{"compound": "HfCoGa5", "space_group": "P4/mmm", "method": "r²SCAN", "volume [Å^3/atom]": 15.7}
{"compound": "Zr₇VP₁₆O₅₆", "space_group": "P1̄", "method": "PBE0", "ρ_calc [g cm⁻³]": 2.95, "formation energy ΔE_cp relative to the most competing phases [meV per atom]": 12}
{"compound": "NiGeP", "space_group": "P2₁/c", "system": "(201̄)-oriented surface, ISPIN = 1", "method": "r²SCAN", "work function φ [eV]": 4.74}
{"compound": "CdCN₂", "space_group": "R3̄m", "method": "r²SCAN", "volume [Å^3/atom]": 13.2, "experiment": "volume 13.10 Å³/atom (diffraction)"}